First-principles data

formula & space group & case & functional & cell volume per atom [A^3/atom] & expt. \\
\hline
beta-copper gallium oxide & - & - & DFT (r2SCAN) & 11.8 & volume 11.90 Å³/atom (293 K, diffraction) \\
Cd$_3$MnS$_2$Se$_2$ & R$\bar{3}$m, no. 166 & - & MACE-MPA-0 (machine-learned potential) & 21.5 & - \\
C$_2$Cl$_2$FNS & P2$_1$2$_1$2$_1$, no. 19 & - & HSE06+D3 & 20.9 & volume 20.56 Å³/atom (193 K, diffraction) \\
Ba2ScAuSe6 & Fm-3m & - & DFT-PBEsol & 26.8 & - \\
Gd$_2$CN$_2$O$_2$ & P$\bar{3}$m1, no. 164 & - & DFT-PBEsol & 14.2 & - \\
InSbS$_2$ & R3m, no. 160 & -0.75% biaxial strain in the (0001) plane & rVV10 & 26.4 & - \\
Li$_3$AcSb$_2$ & P$\bar{3}$m1, no. 164 & - & DFT-PBEsol & 23.7 & - \\
Ir$_8$Ni$_3$ & C2/m, no. 12 & at 7.5 GPa & DFT-PBEsol & 12.9 & - \\
C$_6$H$_6$N$_2$O$_2$Te & P$\bar{1}$, no. 2 & - & r²SCAN+D3(BJ) & 11.4 & - \\
WNi$_3$ & Pm$\bar{3}$n, no. 223 & - & EAM (force field) & 12.4 & - \\
AlRu$_7$ & Fm$\bar{3}$m, no. 225 & - & DFT-PBEsol & 13.4 & - \\
AgGa5 & I4/mcm & - & DFT-PBEsol & 18.0 & - \\
Ti$_4$N$_3$ & I4/mmm, no. 139 & - & DFT-PBEsol & 10.6 & - \\
Sr$_2$CaSn$_3$O$_9$ & Pm, no. 6 & - & DFT (r2SCAN) & 13.0 & - \\
TaIr7 & Fm-3m & - & DFT-PBEsol & 14.4 & - \\
Mn$_7$Cr & I4/mmm, no. 139 & - & MACE-MPA-0 (machine-learned potential) & 11.2 & - \\
Rb$_2$LiAsF$_6$ & Fm$\bar{3}$m, no. 225 & -2.4% uniaxial strain along [001] & PET-OMat-S+D3(BJ) (machine-learned potential) & 14.8 & - \\
ZrIr7 & Fm-3m & - & DFT-PBEsol & 14.6 & - \\
BaYbFe$_4$O$_7$ & I$\bar{4}$, no. 82 & - & DFT (r2SCAN) & 13.5 & - \\
Sr$_5$Ag & P4/mmm, no. 123 & -1% biaxial strain in the (100) plane & hybrid DFT (HSE06) & 46.9 & - \\
C$_{14}$H$_{12}$O$_8$S$_4$ & P$\bar{1}$, no. 2 & +1% biaxial strain in the (001) plane & rVV10 & 11.1 & unstrained C14H12O8S4 (P-1): volume 11.43 Å³/atom (100 K, diffraction) \\
InHBr2 & I4/mcm & - & WC & 26.2 & - \\
ordered Cd$_{0.8}$Zn$_{0.2}$S & I$\bar{4}$m2, no. 119 & -0.8% biaxial strain in the (001) plane & DFT-PBEsol & 23.5 & - \\
Pd2CuSn & Pmmm & - & DFT-PBEsol & 15.1 & - \\